Calculated properties

Formula; Space group; Case; Method; Result; measured
Au2ZnSnS4; I-4; -; DFT (r2SCAN); "density 6.505 g/cm³; mean distance to the nearest neighbour 2.395 Å; lattice constant a 5.717 Å; lattice constant c 11.03 Å; mean distance from the Au site to its 4 nearest neighbours 2.507 Å"; -
Al5P3Sb2; R3m, #160; -; DFT (r2SCAN); "density 3.283 g/cm³; mean distance to the nearest neighbour 2.428 Å; lattice constant a 4.062 Å; lattice constant c 50.05 Å; mean distance from the Al site to its 4 nearest neighbours 2.497 Å"; -
MgO2Sn; P4mm, #99; -; PBE+D3(BJ); "density 4.262 g/cm³; mean distance to the nearest neighbour 2.054 Å; lattice constant a 3.854 Å; lattice constant c 4.590 Å; mean distance from the Mg site to its 4 nearest neighbours 2.002 Å"; -
GaAlP2; Pmc21; -; DFT (LDA); "density 3.322 g/cm³; mean distance to the nearest neighbour 2.339 Å; lattice constant a 3.819 Å; lattice constant b 6.607 Å; lattice constant c 6.286 Å; mean distance from the P site to its 4 nearest neighbours 2.344 Å"; -
O8SiZr3; R-3m, #166; -; DFT-PBEsol; "density 5.719 g/cm³; mean distance to the nearest neighbour 1.898 Å; lattice constant a 6.907 Å; lattice constant c 9.060 Å; mean distance from the Zr site to its 6 nearest neighbours 2.183 Å"; -
Ni2AsBr; P-6m2; -; DFT-PBEsol; "density 7.172 g/cm³; mean distance to the nearest neighbour 2.447 Å; lattice constant a 3.548 Å; lattice constant c 5.783 Å; mean distance from the As site to its 6 nearest neighbours 2.380 Å"; -
In; I4/mmm; +2.4% biaxial strain in the (001) plane; DFT-PBE; "density 6.802 g/cm³; mean distance to the nearest neighbour 3.360 Å; strain normal to the (001) plane -2.780 %"; unstrained In (A6, I4/mmm): density = 7.31 g/cm³ (298 K)
Sr2YVO6; Fm-3m; -; DFT-PBEsol; "density 5.162 g/cm³; mean distance to the nearest neighbour 2.098 Å; lattice constant a 8.087 Å; mean distance from the Y site to its 6 nearest neighbours 2.176 Å"; -
Br3CsTl; Pm-3m, #221; -; DFT-PBE; "density 4.740 g/cm³; mean distance to the nearest neighbour 3.177 Å; lattice constant a 5.869 Å; mean distance from the Br site to its 2 nearest neighbours 2.934 Å"; -
aluminum antimonide; Pa-3, #205; -; DFT-PBEsol; "density 4.650 g/cm³; mean distance to the nearest neighbour 2.652 Å; lattice constant a 7.518 Å; shortest distance from Al to another atom 2.652 Å"; AlSb (zincblende, F-43m): density = 4.22 g/cm³
CHf2N2Ti; Imm2, #44; -; DFT-PBE; "density 10.86 g/cm³; mean distance to the nearest neighbour 2.217 Å; lattice constant a 3.173 Å; lattice constant b 4.504 Å; lattice constant c 9.515 Å; mean distance from the Ti site to its 6 nearest neighbours 2.233 Å"; -
δ1-molybdenum mononitride; -; -; DFT (r2SCAN); "density 9.026 g/cm³; mean distance to the nearest neighbour 2.182 Å; lattice constant a 2.865 Å; lattice constant c 2.846 Å; shortest distance from Mo to another atom 2.182 Å"; "a = 2.86, c = 2.8 Å (Bh (WC type)); MoN (hexagonal): density = 9.18 g/cm³ (theoretical density)"
rutile vanadium dioxide; P42/mnm, #136; -; DFT-PBE; "density 4.602 g/cm³; mean distance to the nearest neighbour 1.925 Å; lattice constant a 4.588 Å; lattice constant c 2.843 Å; mean distance from the V site to its 6 nearest neighbours 1.932 Å"; density = 4.65 g/cm³ (tetragonal, theoretical density), a = 4.551, c = 2.851 Å (rutile type)
GeHf2O8Zr; P2/m, #10; -; DFT-PBEsol; "density 7.658 g/cm³; mean distance to the nearest neighbour 1.998 Å; lattice constant a 4.717 Å; lattice constant b 3.152 Å; lattice constant c 9.464 Å; β of the conventional cell 90.86 °"; -
potassium bismuth sulfide; R-3m, #166; -; DFT-PBE; "density 4.647 g/cm³; mean distance to the nearest neighbour 2.959 Å; lattice constant a 4.157 Å; lattice constant c 22.36 Å; mean distance from the K site to its 6 nearest neighbours 3.223 Å"; a = 4.13, c = 22.095 Å (293 K, synchrotron powder diffraction)
CdCuO3Sn; P4mm, #99; -; PBE+D3(BJ); "density 6.931 g/cm³; mean distance to the nearest neighbour 2.097 Å; lattice constant a 3.888 Å; lattice constant c 10.86 Å; mean distance from the Cu site to its 4 nearest neighbours 1.956 Å"; -
Sc2SeTe; P3m1, #156; -; rev-vdW-DF2; "density 5.002 g/cm³; mean distance to the nearest neighbour 2.779 Å; lattice constant a 3.904 Å; lattice constant c 22.37 Å; mean distance from the Sc site to its first shell of neighbours 2.861 Å"; -
KBiZr2Se6; P4/mmm; -; DFT-PBE; "density 5.174 g/cm³; mean distance to the nearest neighbour 2.806 Å; lattice constant a 5.319 Å; lattice constant c 10.26 Å; mean distance from the Zr site to its 6 nearest neighbours 2.655 Å"; -
AlPt2; I4/mmm, #139; -; DFT-PBEsol; "density 15.96 g/cm³; mean distance to the nearest neighbour 2.590 Å; lattice constant a 2.844 Å; lattice constant c 10.73 Å; mean distance from the Pt site to its 14 nearest neighbours 2.884 Å"; -
PdFe2; P-3m1; -; DFT-PBE; "density 9.009 g/cm³; mean distance to the nearest neighbour 2.624 Å; lattice constant a 2.680 Å; lattice constant c 6.462 Å; mean distance from the Fe site to its 12 nearest neighbours 2.659 Å"; -
Bi2Ga2InP; I-4m2, #119; -; DFT-PBEsol; "density 6.656 g/cm³; mean distance to the nearest neighbour 2.617 Å; lattice constant a 4.318 Å; lattice constant c 18.82 Å; mean distance from the Bi site to its 4 nearest neighbours 2.774 Å"; -
CuNi2Sn; Fm-3m, #225; -; DFT-PBEsol; "density 9.718 g/cm³; mean distance to the nearest neighbour 2.552 Å; lattice constant a 5.895 Å; mean distance from the Cu site to its 8 nearest neighbours 2.552 Å"; a = 5.934 Å (D0_3)
AuBiSeTe; R3m, #160; -; DFT-PBEsol; "density 10.00 g/cm³; mean distance to the nearest neighbour 2.871 Å; lattice constant a 4.224 Å; lattice constant c 19.74 Å; mean distance from the Te site to its 6 nearest neighbours 2.996 Å"; -
InN2Sc; P3m1, #156; -; DFT-PBE; "density 5.122 g/cm³; mean distance to the nearest neighbour 2.132 Å; lattice constant a 3.586 Å; lattice constant c 21.87 Å; mean distance from the Sc site to its 4 nearest neighbours 2.120 Å"; -